{"formula": "Ti₂Pt₂GePb", "sg": "R3m", "xc": "GGA-PBEsol", "remark": "without LO-TO splitting", "highest zone-center phonon frequency [cm⁻¹]": 286}
{"formula": "KScIn₂Br₆", "sg": "R3", "xc": "GGA-PBEsol", "formation energy [eV per atom]": -1.40}
{"formula": "CsO₄Br", "sg": "I4₁/amd", "xc": "r2SCAN+D3(BJ)", "volume [Å³ per atom]": 19.7, "expt.": "volume 20.42 Å³/atom (diffraction)"}
{"formula": "WNi₃Zn₂", "sg": "P4/mmm", "xc": "GGA-PBEsol", "resistivity times mean free path, ρλ (in the basal plane) [10⁻¹⁶ Ω m²]": 9.306, "resistivity times mean free path, ρλ (along c) [10⁻¹⁶ Ω m²]": 12.28, "Poisson's ratio (Hill average)": 0.298, "longitudinal speed of sound in a polycrystal [km/s]": 5.361, "transverse speed of sound in a polycrystal [km/s]": 2.873, "elastic Debye temperature [K]": 417.6}
{"formula": "Cd₅MgS₄TeSe", "sg": "Pm", "xc": "r2SCAN+D3(BJ)-ATM", "remark": "doubtful", "mean electronic relative permittivity": 5.648, "long-wavelength refractive index (mean over directions)": 2.377}
{"formula": "BaSiN₂", "sg": "I4̄2d", "case": "ε_biax = +0.8% in the (110) plane", "xc": "SOGGA11", "calculated band gap [eV]": 2.45, "expt.": "unstrained BaSiN2 (Cmce): band gap 4.1 eV (powder, diffuse reflectance)"}
{"formula": "V₂Pt₃Ir₃", "sg": "P6̄m2", "xc": "PET-MAD-S 1.6 (machine-learned potential)", "bulk modulus [GPa]": 281}
{"formula": "BaAl2PtSi", "sg": "I4mm", "case": "on the lattice of BaMg2PtSi", "xc": "GGA-PBEsol", "resistivity from phonons at 300 K (in the basal plane) [μΩ cm]": 28.01, "resistivity from phonons at 300 K (along c) [μΩ cm]": 45.58, "electron-phonon coupling constant λ": 0.579, "electrons' mean free path at 300 K [nm]": 5.313}
{"formula": "NbPdZn₂", "sg": "P4/mmm", "xc": "PET-OMat-S (machine-learned potential)", "shear modulus (Hill average) [GPa]": 43.92, "Young's modulus (Hill average) [GPa]": 119.2, "elastic constant C11 [GPa]": 197.7, "elastic constant C12 [GPa]": 97.80, "elastic constant C13 [GPa]": 131.2, "elastic constant C33 [GPa]": 141.8}
{"formula": "Pb4SeS3", "sg": "Pm-3m", "xc": "PET-OMAD-S (machine-learned potential)", "bulk modulus [GPa]": 53}
{"formula": "V₂PdN", "sg": "R3̄m", "xc": "PET-OMat-S (machine-learned potential)", "bulk modulus [GPa]": 195}
{"formula": "MgGa₂Te₄", "sg": "R3̄m", "xc": "DFT-LDA", "volume [Å³ per atom]": 29.9}
{"formula": "CO₂", "sg": "R3̄m", "case": "at a pressure of 6 GPa", "xc": "GW (G₀W₀@r2SCAN)", "remark": "doubtful: the step to a band edge, which was taken from another method's bands, may not hold here", "calculated band gap [eV]": 10.58}
{"formula": "CaMoSe₄", "sg": "I4₁/a", "xc": "PET-OMat-S (machine-learned potential)", "bulk modulus [GPa]": 32}
{"formula": "ordered GaTe₀.₅S₀.₅", "sg": "C2/m", "xc": "rVV10", "volume [Å³ per atom]": 27.6}
{"formula": "SrLa₂TiO₆", "sg": "C2/m", "xc": "r²SCAN", "calculated band gap [eV]": 3.42}
{"formula": "Na2LiAlI4", "sg": "I4/mmm", "xc": "HSE", "volume [Å³ per atom]": 33.2}
{"formula": "TiZrTa₂Si₂", "sg": "I4mm", "xc": "HSE", "elastic constant C33 [GPa]": 352.6, "elastic constant C44 [GPa]": 84.46, "Poisson's ratio (Hill average)": 0.324}
{"formula": "wurtzite GaP", "xc": "r²SCAN", "longitudinal speed of sound in a polycrystal [km/s]": 6.331, "transverse speed of sound in a polycrystal [km/s]": 3.750, "elastic Debye temperature [K]": 453.9, "expt.": "GaP (F-43m): longitudinal speed of sound 6.3 km/s, transverse speed of sound 3.75 km/s; GaP (zincblende, F-43m): Debye temperature 460 K (0 K)"}
{"formula": "CdMgS2", "sg": "P4/mmm", "xc": "r²SCAN", "volume [Å³ per atom]": 19.1}
{"formula": "Cu2SnS2Se", "sg": "Cmc21", "xc": "r²SCAN", "lowest optical phonon at the zone centre (negative if imaginary) [cm⁻¹]": 46.51, "mean lattice thermal conductivity at 300 K [W/(m K)]": 4.819, "mean lattice thermal conductivity at 300 K with a single isotope of each element [W/(m K)]": 4.864}
{"formula": "In₄GaP₄Sb", "sg": "Imm2", "case": "at a pressure of 4.5 GPa", "xc": "r2SCAN+SOC", "volume [Å³ per atom]": 24.7}
{"formula": "LuMn₂O₆", "sg": "P3̄1m", "xc": "GGA-PBEsol", "elastic constant C13 [GPa]": 125.8, "elastic constant C33 [GPa]": 216.5, "elastic constant C44 [GPa]": 90.69, "largest spin moment on one atom [μB]": 2.086, "Poisson's ratio (Hill average)": 0.309, "longitudinal speed of sound in a polycrystal [km/s]": 6.575}
{"formula": "CuTaO3", "sg": "C2/m", "xc": "MACE-MPA-0 (machine-learned potential)", "volume [Å³ per atom]": 14.6}
{"formula": "MgHg₃ZnTe₅", "sg": "R3m", "case": "-1.2% [112̄0] uniaxial strain", "xc": "r²SCAN", "mean transverse strain [%]": 0.393}
{"formula": "HgPb₂I₂Cl₂", "sg": "Cm", "xc": "HISS", "hole mass (harmonic mean over directions) [m_e]": 0.658, "highest zone-centre vibration of the computed cell [cm⁻¹]": 187.9}
{"formula": "Pb₃SnS₂Se₂", "sg": "Cmmm", "xc": "HSE", "formation energy [eV per atom]": -0.52}
{"formula": "IrCo₇", "sg": "Fm3̄m", "case": "fixed IrRh₇ cell", "xc": "rMS-RPBEl", "density of states within about 0.2 eV of the Fermi level [states/eV per atom]": 0.706, "spin polarisation near the Fermi level [%]": -47.70, "largest spin moment on one atom [μB]": 2.022}
{"formula": "MgInAlS₄", "sg": "I4̄", "xc": "r²SCAN", "remark": "doubtful", "hole mass (harmonic mean over directions) [m_e]": 1.684}
{"formula": "LiBaGaBi₂", "sg": "I4̄m2", "case": "fixed LiBaAlBi₂ cell", "xc": "mTASK", "density of states within about 0.2 eV of the Fermi level [states/eV per atom]": 0.007}
{"formula": "NaAlSbH", "sg": "R3m", "xc": "GGA-PBEsol", "mean electronic relative permittivity": 7.838, "long-wavelength refractive index (mean over directions)": 2.800, "birefringence (extraordinary less ordinary index)": -0.673}
{"formula": "NbMoN", "sg": "P31m", "xc": "vdW-DF-cx", "calculated band gap [eV]": 0.00}